Simulation summary

r2SCAN gives Al3CoRh2 (P4/mmm, No. 123) a net spin moment of 0.08 μ_B/atom.
r2SCAN gives Al4RhRu2 (R-3m, No. 166) an average DOS within approximately ±0.2 eV of the Fermi level of 0.386 states/eV per atom.
rev-vdW-DF2 gives W2Re2S5Te3 (P3m1) a calculated VBM–CBM gap of 0.00 eV.
PET-OMAD-S (machine-learned potential) predicts that Zr2Ta2S6TeSe (Cm, No. 8) has a volume per atom of 21.9 A^3/atom.
HSE06+D3(BJ) gives TiHfTe4 (P2/m, No. 10) an average DOS within approximately ±0.2 eV of the Fermi level of 0.199 states/eV per atom.
HSE06 predicts that HgZnMg4As4 (P3m1, No. 156) (-4.5% uniaxial deformation along [0001]) has a calculated VBM–CBM gap of 0.56 eV.
PBEsol predicts that Bi3SbS3 (P21/m, No. 11) (-1% (100) biaxial strain) has an effective mass of electrons of 0.25 m0.
r2SCAN predicts that Sn4SSeTe2 (P4/mmm, No. 123) (same cell size and shape as Ge4SSeTe2) has an average DOS within approximately ±0.2 eV of the Fermi level of 0.125 states/eV per atom.
r2SCAN gives Pt3Ti3Ge2Si (Imm2, No. 44) (+1.6% (001) biaxial strain) a lattice constant a of 4.253 Å, a unit cell dimension b of 12.77 Å, a lattice parameter c of 5.815 Å, a volumetric mass density of 9.488 g/cm3, an average nearest-neighbour interatomic distance of 2.550 Å and a minimum first-shell distance around Pt of 2.524 Å.
PBEsol gives CuUSb (P63/mmc, No. 194) an electron spin polarization in an energy window around E_F of 24.71 % and a maximum spin magnetic moment on a single atom of 1.966 μ_B.
PET-OMat-S (machine-learned potential) predicts that CaSrNI (P-3m1, No. 164) has a bulk modulus B of 45 GPa.
HSE06 gives SnAlV6 (Pm-3, No. 200) (remark: doubtful: the cells may be in different spin or electronic states, so their differences needn't come from the stated change) an average DOS within approximately ±0.2 eV of the Fermi level of 0.384 states/eV per atom.
r2SCAN gives CdAu2GeS4 (Pmn21, No. 31) (+0.8% (100) biaxial strain) a volume per atom of 23.6 A^3/atom.
PBEsol predicts that ZnAg2GeTe4 (I-42m, No. 121) has a formation energy of -0.08 eV/atom.
PBEsol predicts that AgPtCa4 (C2/c, No. 15) (+0.8% (001) biaxial strain) has an average DOS within approximately ±0.4 eV of the Fermi level of 0.645 states/eV per atom, a ΔE vs. the undeformed cell of 0.499 meV per atom and a ⟨σ_∥⟩ (tension positive) of 0.474 GPa.
HSE12s gives NbS2 (R-3m, No. 166) (-1.2% (0001) biaxial strain) an average DOS within approximately ±0.2 eV of the Fermi level of 0.501 states/eV per atom and an average v_F of 5.193 10⁵ m/s.
r2SCAN predicts that Pd2PuSi2 (I4/mmm, No. 139) (+2.4% (110) biaxial strain, out-of-plane dimension fixed) has an average DOS within approximately ±0.4 eV of the Fermi level of 0.991 states/eV per atom and a maximum spin magnetic moment on a single atom of 5.050 μ_B.
PET-OMAD-S (machine-learned potential) predicts that A15 V3Si (Pm-3n, No. 223) has a volume per atom of 12.5 A^3/atom. When V3Si (Pm-3n) is measured, the volume is 13.24 Å³/atom (diffraction).
PET-OMat-S (machine-learned potential) gives Y3ScGeBiS2 (Pm, No. 6) (remark: without LO-TO splitting) a highest phonon wavenumber at q = 0 (without LO–TO splitting) of 268 1/cm.
vdW-DF3-opt1 predicts that V2MoZrN4 (P-6m2) has a volume per atom of 9.8 A^3/atom.
r2SCAN+D3(BJ) predicts that GaInSTe (R3m, No. 160) has an effective mass of electrons of 0.15 m0.
HISS gives VMo3 (Fm-3m) (at 7.5 GPa) a calculated VBM–CBM gap of 0.00 eV.
PBEsol+DMFT gives Ir3Co4Ru (Pmmm, No. 47) a largest persistent d-electron local moment in the paramagnet of 0.483 μ_B, a largest instantaneous d-shell magnetic moment of 1.566 μ_B and a quasi-particle mass in units of the bare band mass of 1.569.
AK13 gives ScHTeSe (Cmc21, No. 36) (remark: doubtful) a harmonic average of the effective mass of holes over crystal directions of 0.453 m0.
PET-MAD-S 1.6 (machine-learned potential) gives BiLi3Se4 (I4/mmm, No. 139) a lowest zone-centre optic mode frequency (negative when imaginary) of 19.05 1/cm.
LDA gives GaAu2Mg (Fm-3m, No. 225) (remark: without LO-TO splitting) a highest phonon wavenumber at q = 0 (without LO–TO splitting) of 243 1/cm.
LDA gives CuTa2Ti (P4mm, No. 99) an average DOS within approximately ±0.2 eV of the Fermi level of 0.987 states/eV per atom and an average v_F of 3.522 10⁵ m/s.
PET-OMat-S (machine-learned potential) predicts that SnGeSi6 (P1, No. 1) has a formation energy of 0.06 eV/atom.
PBEsol+SOC gives GaFeCr2N (P4/mmm, No. 123) (+1.2% (001) biaxial strain) a net spin moment of 0.28 μ_B/atom.
optB88-vdW predicts that Co5MoWTa (Amm2, No. 38) has an average DOS within approximately ±0.2 eV of the Fermi level of 1.052 states/eV per atom, an electron spin polarization in an energy window around E_F of 5.94 % and a maximum spin magnetic moment on a single atom of 0.460 μ_B.
vdW-DF2 predicts that Pd4Mo (I4/m, No. 87) has an average DOS within approximately ±0.2 eV of the Fermi level of 0.946 states/eV per atom.
PBEsol predicts that TiTaBa2O6 (P4/mmm, No. 123) has an average DOS within approximately ±0.2 eV of the Fermi level of 0.212 states/eV per atom, an isotropic shear modulus μ (Hill approximation) of 110.4 GPa, a modulus of elasticity (Hill average) of 275.8 GPa, a c11 of 357.5 GPa, a c12 of 103.6 GPa and a c13 of 99.44 GPa.